Computed values

GdSnN in P4/nmm, under 2 GPa; PBEsol (remark: without LO-TO splitting); highest zone-center phonon frequency: 539 cm-1
Sn2CN4 in Aea2, +1.2% uniaxial deformation along [001]; PBEsol (remark: without LO-TO splitting); highest zone-center phonon frequency: 2157 cm-1
K2VI3F in Immm; PET-OMat-S (machine-learned potential) (remark: without LO-TO splitting); highest zone-center phonon frequency: 350 cm-1
InGaAl3As5 in Imm2; PBEsol (remark: without LO-TO splitting); highest zone-center phonon frequency: 375 cm-1
CaTa2O6 in C2/m; PBEsol (remark: without LO-TO splitting); highest zone-center phonon frequency: 846 cm-1
Ga2AlPAs2 in Imm2; r²SCAN (remark: without LO-TO splitting); highest zone-center phonon frequency: 419 cm-1
Li4BaAs2 in R-3m; SevenNet-0+D3(BJ) (machine-learned potential) (remark: without LO-TO splitting); highest zone-center phonon frequency: 368 cm-1
YNbO4 in Cmcm; MACE-MPA-0 (machine-learned potential) (remark: without LO-TO splitting); highest zone-center phonon frequency: 845 cm-1; vs experimental value: YNbO4 (M fergusonite (monoclinic), C2/c): highest zone-centre phonon 815 cm⁻¹ (powder, Raman-active modes only, Raman spectroscopy)
Sc2AsSe in P4/mmm; PBEsol (remark: without LO-TO splitting); highest zone-center phonon frequency: 260 cm-1
RuTe2 in Pa-3, under 3 GPa; PET-OMAD-S (machine-learned potential) (remark: without LO-TO splitting); highest zone-center phonon frequency: 237 cm-1; vs experimental value: RuTe2 (Pa-3) at ambient pressure: highest zone-centre phonon 247 cm⁻¹ (single crystal, 80 K, far-infrared reflectance peak)
Y2PdGe in Amm2; PBEsol (remark: without LO-TO splitting); highest zone-center phonon frequency: 197 cm-1
orthorhombic perovskite KNbO3, (010) in-plane biaxial strain of +1.6%; r²SCAN (remark: without LO-TO splitting); highest zone-center phonon frequency: 612 cm-1; vs experimental value: unstrained KNbO3 (orthorhombic perovskite, Amm2): highest zone-centre phonon 601 cm⁻¹ (ceramic, Raman)
YLuPBiO8 in I-4m2; r2SCAN+D3(BJ) (remark: without LO-TO splitting); highest zone-center phonon frequency: 1022 cm-1
CsKIn2O2 in Cm; HSE06 (remark: without LO-TO splitting); highest zone-center phonon frequency: 397 cm-1
TlIn3H4Te4 in P1; rVV10 (remark: without LO-TO splitting); highest zone-center phonon frequency: 4226 cm-1
NiCuTe in F-43m, under 15 GPa; PBEsol (remark: without LO-TO splitting); highest zone-center phonon frequency: 275 cm-1